{"formula": "trigonal TiHf2S6", "sg": "No. 164", "xc": "MACE-MPA-0+D3(BJ) (machine-learned potential)", "average volume per atom [Å³ per atom]": 20.7}
{"formula": "orthorhombic HfZnMgO4", "sg": "No. 74", "xc": "r2SCAN", "average volume per atom [Å³ per atom]": 11.6}
{"formula": "trigonal Bi2Ca2Ba", "sg": "No. 164", "xc": "LDA", "average volume per atom [Å³ per atom]": 37.9}
{"formula": "orthorhombic SnAg2", "sg": "No. 63", "xc": "r2SCAN", "average volume per atom [Å³ per atom]": 19.8}
{"formula": "Ti4AlC2Se", "sg": "P-6m2", "xc": "HSE12", "average volume per atom [Å³ per atom]": 13.4}
{"formula": "CdGeAsSb", "sg": "Cc", "case": "-1% biaxial strain in the (100) plane", "xc": "r2SCAN", "average volume per atom [Å³ per atom]": 27.9}
{"formula": "SnGe5C2", "sg": "Cmm2", "case": "at 4 GPa", "xc": "PET-OMat-S (machine-learned potential)", "average volume per atom [Å³ per atom]": 17.8}
{"formula": "LaTiPt2Al", "sg": "I-4m2", "xc": "PBEsol", "average volume per atom [Å³ per atom]": 19.6}
{"formula": "rhombohedral AlGa5InP7", "sg": "No. 160", "xc": "PET-OMat-S (machine-learned potential)", "average volume per atom [Å³ per atom]": 21.6}
{"formula": "alpha-SnWO4", "case": "biaxially strained by +0.5% in the (001) plane", "expt.": "unstrained SnWO4 (Pnna): volume = 13.65 Å³/atom (diffraction)", "xc": "PBEsol", "average volume per atom [Å³ per atom]": 13.7}
{"formula": "tetragonal ZnMoNbTi", "sg": "No. 99", "case": "-1% uniaxial deformation along [001]", "xc": "N12", "average volume per atom [Å³ per atom]": 15.7}
{"formula": "orthorhombic WMoB", "sg": "No. 63", "xc": "r2SCAN+SOC", "average volume per atom [Å³ per atom]": 12.2}